At the PBEsol level, orthorhombic InGa3AlAs5 in Imm2 shows a volume of 23.8 Å³/atom.

According to PBE, Ni3S2 in R32 has a volume of 13.5 Å³/atom. When Ni3S2 (R32) is measured, the volume is 13.50 Å³/atom (diffraction).

At the PBE level, monoclinic Be2Zn3SeSTe3 in Pm shows a volume of 23.8 Å³/atom.

According to PBE, Cd2TeSe in Cm has a volume of 33.0 Å³/atom.

According to PBE, monoclinic In2Ga3As3Sb2 in Cm has a volume of 28.5 Å³/atom.

At the MACE-MPA-0 (machine-learned potential) level, trigonal GaAl2P2As in P3m1 shows a volume of 21.6 Å³/atom.

At the PBEsol level, SrCa3Zn2N4 in Amm2 shows a volume of 16.5 Å³/atom.

At the PBEsol level, triclinic Cs4HfZrI7Br5 in P1 shows a volume of 39.8 Å³/atom.